{"formula": "CaO2", "sg": "Pa-3", "xc": "r2SCAN+rVV10", "volume per atom [Å3/atom]": 13.1}
{"formula": "Ca1 Hg3 O12 Ti4", "sg": "R3, no. 146", "xc": "r2SCANh", "volume per atom [Å3/atom]": 11.3}
{"formula": "CuSc2AsS2", "sg": "R3m", "xc": "HSEsol", "volume per atom [Å3/atom]": 18.5}
{"formula": "Au5 Li3 S4", "sg": "R-3m, no. 166", "xc": "HSEsol", "volume per atom [Å3/atom]": 19.3}
{"formula": "MgAgAs-type LuPtSb", "xc": "r2SCAN+rVV10", "volume per atom [Å3/atom]": 23.2}
{"formula": "Dy1 Mo1 O3", "sg": "Pnma, no. 62", "xc": "r2SCAN+U", "volume per atom [Å3/atom]": 12.3}
{"formula": "B5 Sc3 Si1", "sg": "R32, no. 155", "xc": "r2SCAN+rVV10", "volume per atom [Å3/atom]": 11.0}
{"formula": "Li2 Ni1 Si1", "sg": "F-43m, no. 216", "xc": "DFT (PBEsol)", "volume per atom [Å3/atom]": 11.2}
{"formula": "α-nickel(II) sulfide", "sg": "P6_3/mmc, no. 194", "xc": "DFT (r2SCAN)", "volume per atom [Å3/atom]": 14.1, "experiment": "volume 13.60 Å³/atom (diffraction)"}
{"formula": "Bi1 La12 Ni5", "sg": "Immm, no. 71", "xc": "DFT (r2SCAN)", "volume per atom [Å3/atom]": 29.4}
{"formula": "K2 Sn1 Te5", "sg": "I4/mcm, no. 140", "xc": "DFT (r2SCAN)", "volume per atom [Å3/atom]": 35.8}
{"formula": "Fe1 Ni1 Pt1", "sg": "P3_112, no. 151", "xc": "DFT (r2SCAN)", "volume per atom [Å3/atom]": 12.8}
{"formula": "Al3 La3 O12 Sc2", "sg": "Ia-3d, no. 230", "xc": "DFT (r2SCAN)", "volume per atom [Å3/atom]": 12.9}
{"formula": "Ge4 K7 Na3 S17 Zn4", "sg": "P-43m, no. 215", "xc": "hybrid DFT (HSE06)", "volume per atom [Å3/atom]": 25.9}
{"formula": "K1 Nb1 S2", "sg": "P6_3/mmc, no. 194", "xc": "r2SCAN+rVV10", "volume per atom [Å3/atom]": 19.8, "experiment": "volume 19.65 Å³/atom (diffraction)"}
{"formula": "Co4 Mn1 Sc1 Sn2", "sg": "I4_1/amd, no. 141", "xc": "DFT (PBEsol)", "volume per atom [Å3/atom]": 13.6}
{"formula": "phosphorus trifluoride", "sg": "Pnma, no. 62", "xc": "PBE0", "volume per atom [Å3/atom]": 25.2}
{"formula": "Mg2 O8 Sn3", "sg": "P6_3mc, no. 186", "xc": "hybrid DFT (HSE06)", "volume per atom [Å3/atom]": 12.1}
{"formula": "SrCrO4", "sg": "I41/a", "xc": "DFT (r2SCAN)", "volume per atom [Å3/atom]": 13.8, "experiment": "SrCrO4 (P21/c): volume 14.26 Å³/atom (diffraction)"}
{"formula": "Br4 Cd1 Na2", "sg": "Pbam, no. 55", "xc": "r2SCAN+rVV10", "volume per atom [Å3/atom]": 27.2}
{"formula": "Ca1 Sn2 Te3", "sg": "P-3m1, no. 164", "xc": "r2SCAN+rVV10", "volume per atom [Å3/atom]": 32.2}
{"formula": "Hf5 N8 Sc2", "sg": "I4/mmm, no. 139", "xc": "DFT (r2SCAN)", "volume per atom [Å3/atom]": 12.1}
{"formula": "O8 W3 Zn2", "sg": "P6_3mc, no. 186", "xc": "r2SCAN+U", "volume per atom [Å3/atom]": 11.1}
{"formula": "Be1 Ni1 Si1", "sg": "P4/nmm, no. 129", "xc": "DFT (r2SCAN)", "volume per atom [Å3/atom]": 11.0}
{"formula": "Cd1 Cs2 Ge1 S4", "sg": "Pca2_1, no. 29", "xc": "r2SCAN+rVV10", "volume per atom [Å3/atom]": 29.6}
{"formula": "As1 S1 Sc1", "sg": "P3m1, no. 156", "xc": "DFT (r2SCAN)", "volume per atom [Å3/atom]": 21.2}
{"formula": "Cd1 Ga1 Sb1 Te1", "sg": "R3m, no. 160", "xc": "DFT (r2SCAN)", "volume per atom [Å3/atom]": 31.9}
{"formula": "Se2 Te1 Zr3", "sg": "P-6m2, no. 187", "xc": "DFT (r2SCAN)", "volume per atom [Å3/atom]": 21.4}
{"formula": "ordered Mg0.7Zn0.3F2", "sg": "Pmn2_1, no. 31", "xc": "DFT (r2SCAN)", "volume per atom [Å3/atom]": 11.1}
{"formula": "Hf1 Pt1 S4", "sg": "P2/m, no. 10", "xc": "r2SCAN+rVV10", "volume per atom [Å3/atom]": 20.7}
{"formula": "Mg3 Mn2 Mo7 N14 O1 Zn3", "sg": "P3m1, no. 156", "xc": "DFT (r2SCAN)", "volume per atom [Å3/atom]": 9.8}
{"formula": "Ni9 Sr1", "sg": "P-1, no. 2", "xc": "DFT (r2SCAN)", "volume per atom [Å3/atom]": 14.7}